First-principles data

Task: estimate the HSE06 result for the (11-20) surface of ZnHgSeTe in R3m (6.4 Å film).
Answer: electron affinity 3.8 eV

Measurements on HfO2 (P21/c) find a formation enthalpy of -1117 kJ/mol, or -3.859 eV/atom (298 K).
Task: estimate the PBEsol result for HfO₂ in Pca2₁.
Answer: E_f -3.7 eV atom⁻¹

Q: What does r²SCAN give for an atomically thin sheet of ordered WZrS₃Te₀.₅Se₀.₅?
A: The average DOS within approximately ±0.4 eV of the Fermi level is 0.455 states/eV per atom.

Q: What does PBE give for a (010) slab of ordered Si₀.₅Ge₀.₅O₂ in Cmmm (film thickness 12.4 Å)?
A: The ⟨dNN⟩ is 1.818 Å, the slab thickness between the outermost nuclei is 11.77 Å and the shortest interatomic distance is 1.716 Å.